GaAl2N3 (space group Imm2, orthorhombic), uniaxially strained by +1.5% along [001]
functional: DFT (PBEsol)
remark: without LO-TO splitting
highest Γ-point phonon frequency: 714 cm^-1

ordered Hf0.5ZrTi0.5N (space group Amm2, orthorhombic)
functional: r2SCAN meta-GGA
a-axis length: 3.222 angstrom
b-axis lattice constant: 7.673 angstrom
c: 7.273 angstrom
theoretical density: 8.067 g/cm^3
average nearest-neighbour interatomic distance: 2.181 angstrom
average distance from Ti to its 3 nearest neighbors: 2.114 angstrom

YPt2Pd (space group P4/mmm, tetragonal)
functional: HISS
remark: without LO-TO splitting
highest Γ-point phonon frequency: 193 cm^-1

Y6AlGaCN (space group F-43m, cubic)
functional: WC
electronic DOS in a window of about ±0.4 eV centered on the Fermi energy: 0.321 states/eV per atom

HfCuSn (space group F-43m, cubic), constrained to the HfIrSn lattice
functional: r2SCAN meta-GGA
resistivity ρ at 300 K: 34 μΩ-cm

scandium(III) selenide (space group Pnma, orthorhombic), biaxial ε∥ = +3%, (001) plane
functional: DFT (PBEsol)
energy relative to the unstrained structure: 15.53 meV atom⁻¹
half-trace of the in-plane stress tensor (compression negative): 3.876 GPa

zircon-type lanthanum vanadate, uniaxially strained by +1% along [001]
functional: HSE06 hybrid DFT
theoretical electronic band gap: 4.5 eV
observed: unstrained LaVO4 (monoclinic monazite, P21/c): band gap = 3.5 eV (powder)

ZrVAu (space group P4/nmm, tetragonal), pressure: 2.5 GPa
functional: r2SCAN meta-GGA
electronic DOS in a window of about ±0.2 eV centered on the Fermi energy: 0.981 states/eV per atom

ScZrGa (space group I4mm, tetragonal)
functional: HSE12
remark: without LO-TO splitting
highest Γ-point phonon frequency: 246 cm^-1

NiCuIn4 (space group P4/mmm, tetragonal)
functional: HSE06 hybrid DFT
mean atomic volume: 20 Å³/atom

pyrite-type cadmium peroxide
functional: DFT (PBEsol)
remark: without LO-TO splitting
highest Γ-point phonon frequency: 862 cm^-1

NaMoTl2F6 (space group Fm-3m, cubic), (111)-plane biaxial strain: +2%, cell clamped out of plane
functional: HSE06 hybrid DFT
maximum local spin moment: 2.001 μ_B
energy relative to the unstrained structure: 3.639 meV atom⁻¹
half-trace of the in-plane stress tensor (compression negative): 1.657 GPa

stannite-type Cu2ZnSiTe4, uniaxially strained by +0.75% along [110]
functional: DFT (PBEsol)
energy relative to the unstrained structure: 0.320 meV atom⁻¹
stress along the uniaxial loading direction (positive for tension): 0.525 GPa

Au5InF8 (space group I-4, tetragonal), constrained to the Ag5InF8 lattice
functional: HISS
remark: doubtful
theoretical electronic band gap: 0.5 eV

SrCaMgAs2 (space group Cmc2_1, orthorhombic)
functional: r2SCAN meta-GGA
direction-averaged hole mass mh (harmonic mean): 0.373 mₑ
largest normal-mode wavenumber at the simulation cell's Brillouin-zone center: 299.6 cm^-1

In3NAsSb (space group Cm)
functional: MS1
electronic DOS in a window of about ±0.4 eV centered on the Fermi energy: 0.171 states/eV per atom

MgCu2GeSe4 (space group I-42m, tetragonal), +3% strain along [001], no Poisson relaxation
functional: GW (G0W0 from HSE06)
theoretical electronic band gap: 1.1 eV

WPd2 (space group Immm, orthorhombic), biaxial ε∥ = +3%, (001) plane
functional: HSE06 hybrid DFT
remark: without LO-TO splitting
highest Γ-point phonon frequency: 229 cm^-1

FeCoNi2 (space group P4/mmm, tetragonal), biaxial ε∥ = -1%, (001) plane
functional: MACE-MPA-0 (machine-learned potential)
mean atomic volume: 11 Å³/atom

Ti3Si3Mo2Ru4 (space group I4/mmm, tetragonal)
functional: SevenNet-0 (machine-learned potential)
transverse elastic wave velocity in the polycrystal: 2.508 km/s
Debye temperature (elastic): 350.9 K

W2TiMoSi4 (space group Pm, monoclinic)
functional: DFT-LDA
remark: doubtful: it includes the strain energy of another functional's geometry
enthalpy of formation: -0.4 eV atom⁻¹

V2CrW3Pt6 (space group C2/m, monoclinic)
functional: PET-OMat-S (machine-learned potential)
remark: not the ground state
enthalpy of formation: -0.3 eV atom⁻¹

ordered TlCu3Se1.5S0.5 (space group Cm, monoclinic)
functional: DFT-LDA
remark: doubtful: the cell and its end members may not have kept one structure
mixing enthalpy with respect to C2/m TlCu3Se2 and C2/m TlCu3S2: 4.118 meV atom⁻¹

C49 hafnium digermanide, biaxial ε∥ = +1.5%, (001) plane
functional: r2SCAN meta-GGA
mean atomic volume: 18 Å³/atom
observed: unstrained HfGe2 (Cmcm): volume = 18.03 Å³/atom (diffraction)